Calculated properties

Ti3NbPd8 in C2/m; r²SCAN (remark: doubtful: this method may have relaxed the cell to another structure than the given one); volume: 15 A^3/atom
K2NaRhH6 in P-3m1; MS1; volume: 17 A^3/atom
AlBN2 in P3m1, P = 2.5 GPa; PET-OMat-S (machine-learned potential); volume: 8 A^3/atom
GaFe2 in I4/mcm; HSE06; volume: 14 A^3/atom
MoSSe in P2_1/m; r²SCAN+rVV10; volume: 20 A^3/atom
SrNiO3 in Pm-3m; TM; volume: 11 A^3/atom
rhombohedral CoLaO3; vdW-DF; volume: 12 A^3/atom [experiment: CoLaO3 (Pm-3m): volume = 11.15 Å³/atom (diffraction)]
Al3PAs2 in P3m1, +1% uniaxial strain along [1-100]; PBEsol; volume: 22 A^3/atom
Ga2AlN3 in Imm2; PET-OMAD-S (machine-learned potential); volume: 11 A^3/atom
half-Heusler ZnLiAs in F-43m, P = 1.5 GPa; PET-OMat-S (machine-learned potential); volume: 17 A^3/atom
Ge5S2Se3 in R-3m; SevenNet-0 (machine-learned potential); volume: 22 A^3/atom
Mo2W in P-1, biaxially strained by -1.5% in the (010) plane; r²SCAN; volume: 15 A^3/atom
Pt3Mg in Fmmm; r²SCAN; volume: 15 A^3/atom [experiment: Pt3Mg (P4/mmm): volume = 14.00 Å³/atom (diffraction)]
Na2KPOS3 in Cm, biaxially strained by +3% in the (001) plane; r²SCAN; volume: 22 A^3/atom
Bi4Se2S in R-3m, P = 4.5 GPa; optB86b-vdW; volume: 27 A^3/atom
PbMn2O6 in P-31m; HSE06 (remark: not the ground state); volume: 11 A^3/atom